Calculated properties

When ScInN2 (R-3m) is calculated with hybrid DFT (HSE06), the calculated smallest direct gap is 3.768 eV. When CuMgSrP2 (P3m1) is calculated with RPBE, the formation energy is -0.63 eV per atom. We ran PET-OMAD-S (machine-learned potential) on Ni2Ge (P6_3/mmc) (P = 10 GPa) and found that its volume is 10.9 Å³ per atom. We ran DFT-PBE on Na2O (Pnma) (+2% [100] uniaxial strain) and found that its volume is 13.8 Å³ per atom. In experiments on unstrained Na2O (Fm-3m), the volume is 14.25 Å³/atom (diffraction). When rocksalt NaF (Fm-3m) is calculated with vdW-DF-cx, the volume is 13.1 Å³ per atom. Measurements on it find a volume of 12.44 Å³/atom (303 K, diffraction). When TaY2AsO8 (Cm) ((100) plane strained biaxially by -1%) is calculated with PET-OMAD-S (machine-learned potential), the volume is 12.0 Å³ per atom. When V2Fe4O9 (P2_1/c) is calculated with DFT (r2SCAN), the net magnetic moment is 0.00 μB per atom. When Zn4HgS3Se2 (Cm) ((0001) plane strained biaxially by +2%) is calculated with DFT-PBEsol (remark: doubtful: the gap is so narrow that the bands may be inverted), the mean electron effective mass is 0.07 electron masses.